Simulation summary

Co₅Ag₆Cu (space group No. 156)
functional: PET-OMat-S (machine-learned potential)
mean atomic volume: 14.6 Å3/atom

CdAl₂O₄ (space group No. 82), under an applied pressure of 4 GPa
functional: PBEsol
mean atomic volume: 12.9 Å3/atom

La₂Co₂AlAs (space group No. 99)
functional: PBE
net spin moment: 0.14 Bohr magnetons per atom

ordered Zr₀.₅Ti₀.₅O₂ (space group No. 65), biaxial ε∥ = -1.6%, (100) plane
functional: PBEsol
computed minimum direct band gap: 2.349 eV
expt.: unstrained Zr0.5Ti0.5O2 (alloy, Pbcn): band gap = 3.65 eV (diffuse reflectance at room temperature)

PtPdGeSi (space group P21/m), -1% biaxial strain in the (100) plane
functional: TPSS
electronic density of states near the Fermi level (within about 0.2 eV): 0.258 states/eV per atom
energy difference ΔE with respect to the unstrained lattice: 2.179 meV atom⁻¹
half-trace of the in-plane stress tensor (compression negative): -2.203 GPa

Lu4AlNbO10 (space group Cc), +3% biaxial strain in the (001) plane
functional: MACE-MPA-0 (machine-learned potential)
mean atomic volume: 14.8 Å3/atom

ordered Ba₀.₅Ca₀.₅TiO₃ (space group No. 44), biaxial ε∥ = +1%, (100) plane
functional: PBEsol
largest O–ligand distance in the first coordination shell: 1.997 Å
strain perpendicular to the (100) plane: -0.445 %

thiospinel ZnCr₂S₄
functional: r2SCAN+rVV10
net spin moment: 0.86 Bohr magnetons per atom
expt.: saturation moment per atom = 0.8571 μB (single crystal, in a saturating field, 1.5 K, pulsed-field magnetisation)

Ge4SSe3 (space group Pm), +2.4% uniaxial strain along [100]
functional: rVV10
energy difference ΔE with respect to the unstrained lattice: 0.788 meV atom⁻¹
axial stress under uniaxial loading (tensile positive): 0.416 GPa

Hf2Ti2CN3 (space group R-3m)
functional: PBE
mean atomic volume: 10.9 Å3/atom

TiO₂ (space group No. 181)
functional: PBEsol
frequency of the lowest Γ-point optical mode (negative values denote imaginary frequencies): 11.87 cm-1
direction-averaged optical dielectric constant: 3.663
mean long-wavelength refractive index: 1.914
ne − no: 0.036
expt.: TiO2 (anatase, I41/amd): refractive index = 2.554 (at 589 nm); TiO2 (rutile, P42/mnm): electronic permittivity = 7.37 (weighted mean over directions), size of the birefringence = 0.275 (at 589 nm)

PtSi (space group No. 59), fixed NiSi cell
functional: PBEsol
DOS at the Fermi level: 0.081 states/eV per atom

InGaNAs (space group R3m)
functional: PBEsol
crystallographic density Dx: 6.038 g cm⁻³
average nearest-neighbor distance ⟨dNN⟩: 2.241 Å
a-axis lattice constant: 3.641 Å
c lattice constant: 19.65 Å
mean N-site bond distance (CN = 4): 2.154 Å

LaPt₅ (space group No. 191)
functional: PBE
remark: doubtful: it includes the strain energy of another functional's geometry
formation energy from the elements: -0.75 eV per atom

GeSe, sheet
functional: LDA
computed minimum direct band gap: 2.518 eV

MgSn5O6 (space group Cm), +0.8% uniaxial strain along [010]
functional: HSE06+D3(BJ)
computed electronic band gap: 1.88 eV